First-principles data

Task: estimate the DFT-PBEsol result for the (001) surface of YGe in I4₁/amd (film thickness 21.3 Å).
Answer: electron work function 2.66 eV

Task: estimate the hybrid DFT (HSE06) result for the (110) surface of MnBiO4 in I41/amd (5.1 Å film).
Answer: largest single-site spin moment (m_max) 1.766 μ_B

Q: What does HSE06+D3(BJ) give for a sheet of WSSe in Pmma (1 layer)?
A: The calculated direct gap E_g,dir is 2.133 eV and the m_h* (harmonic average over directions) is 0.379 m_0.
Experiment gives WSSe (alloy, P63/mmc) an optical gap of 1.77 eV (1 layer, micro-photoluminescence peak).

Task: estimate the HISS result for the (001) surface of GaVO₄ (gallium vanadate) in C2/m (film thickness 6.2 Å).
Answer: calculated direct gap E_g,dir 4.526 eV

Task: estimate the hybrid DFT (HSE06) result for the (010) surface of GaCd₂AgSe₄ in Cm (film thickness 10.4 Å).
Answer: calculated direct gap E_g,dir 1.871 eV
As measured, bulk GaCd2AgSe4 (Pmn21) has a band gap of 1.7 eV (293 K, optical absorption edge).

Task: estimate the hybrid DFT (HSE06) result for a S substitutional on O (site 4 of 5) in alpha-strontium metasilicate (1/18 substitution) (remark: doubtful: it includes the strain energy of another functional's geometry).
Answer: substitution energy 3.13 eV

Q: What does DFT (r2SCAN) give for Al₄CuNiCo₂ in P4mm?
A: The a is 2.846 Å, the c-axis lattice parameter is 11.60 Å, the mass density is 6.150 g/cm^3, the average nearest-neighbor distance ⟨d_NN⟩ is 2.464 Å and the Co–neighbour distance averaged over the 8 closest atoms is 2.452 Å.

Q: What does hybrid DFT (HSE06) give for NiTi₂ in Fd-3m (remark: doubtful: it includes the strain energy of another functional's geometry)?
A: The formation enthalpy is -0.28 eV per atom.
Measurements on it find a formation enthalpy of -20 kcal/mol (298 K).

Q: What does hybrid DFT (HSE06) give for the (001) surface of RhPt8Pd2 in C2/m (11.9 Å film)?
A: The electron work function is 5.17 eV.

Q: What does PET-OMAD-S (machine-learned potential) give for Al₂Ag₃Sr in P6/mmm?
A: The second-order elastic constant C44 is 38.78 GPa and the Poisson's ratio (Hill) is 0.299.

Q: What does DFT (r2SCAN) give for LiSb₃O₄Cl₂ in Amm2?
A: The formation enthalpy is -1.49 eV per atom.

Task: estimate the hybrid DFT (HSE06) result for monoclinic Cu₂SiS₃.
Answer: average volume per atom 17.7 Å3/atom

Task: estimate the hybrid DFT (HSE06) result for a (010) thin film of AlGa₂Ru₃ (parent-cubic {110} orientation, with a thickness of about 13 Å).
Answer: calculated VBM–CBM gap 0.00 eV

Q: What does SOGGA11 give for BiAu₃Na₂RbSb in R3m?
A: The transverse elastic wave velocity in the polycrystal is 1.348 km/s and the Debye characteristic temperature from elastic data is 144.6 K.

Q: What does DFT (r2SCAN) give for the (010) surface of Ga₂Ag₅Ba in Immm (film thickness 7.5 Å) (remark: doubtful)?
A: The density of states within about 0.2 eV of the Fermi energy is 0.450 states/eV per atom.

Q: What does DFT (r2SCAN) give for a B substitutional on O in pyrite-type magnesium peroxide (x_B = 12.5%)?
A: The total magnetic moment per cell is 1 μ_B and the largest single-site spin moment (m_max) is 0.133 μ_B.

Q: What does hybrid DFT (HSE06) give for Zr substituting for Ca in BaCaAu2 in P4/mmm (1 in 8) (remark: doubtful: it includes the strain energy of another functional's geometry)?
A: The substitution energy is 0.89 eV.

Task: estimate the DFT (r2SCAN) result for a 2D form of TaZr₄S₁₀ in C2/m (2-layer stack).
Answer: electron work function 5.38 eV

Q: What does DFT (r2SCAN) give for AlGaSeS in P3m1?
A: The m_h* (harmonic average over directions) is 0.584 m_0.

Task: estimate the MACE-MPA-0 (machine-learned potential) result for AlPd₈Fe₂ in C2/m.
Answer: shear modulus (VRH average) 52.18 GPa, Young's modulus E in the Hill approximation 140.9 GPa, Poisson's ratio (Hill) 0.351, longitudinal wave speed c_L in a polycrystal 4.737 km/s, transverse elastic wave velocity in the polycrystal 2.272 km/s and Debye characteristic temperature from elastic data 309.9 K

Task: estimate the DFT (LDA) result for an In substitutional on Se (4-fold site) in Bi₂Se₃O₁₀ in C2/c (1/6 substitution) (remark: doubtful: it includes the strain energy of another functional's geometry).
Answer: substitution energy 1.60 eV

Q: What does r2SCAN+D4 give for an Ag substitutional on Hg (site 2 of 4) in Hg₄Cd₃Te₇ in Cm (1/8 substitution)?
A: The substitution energy is 0.57 eV.

Task: estimate the DFT-PBEsol result for a neutral vacant Ba site (3-fold site) in Mg₂Ba₂Sb₂O in P6₃/mmc (42-atom host supercell) (remark: doubtful: the moment doesn't fit the electron count, so bands are partly filled on this k-mesh).
Answer: calculated largest spacing between adjacent energy levels near the Fermi level 0.782 eV and calculated ε(lowest unoccupied) − ε(highest occupied) 0.000 eV

Q: What does DFT (r2SCAN) give for a neutral vacant O site (site 2 of 3) in PbTl₂NiO₆ in C2 (30-atom host supercell)?
A: The density of states within about 0.4 eV of the Fermi energy is 0.224 states/eV per atom, the electron spin polarization in an energy window around E_F is -5.20 %, the total magnetic moment per cell is 2 μ_B and the largest single-site spin moment (m_max) is 1.563 μ_B.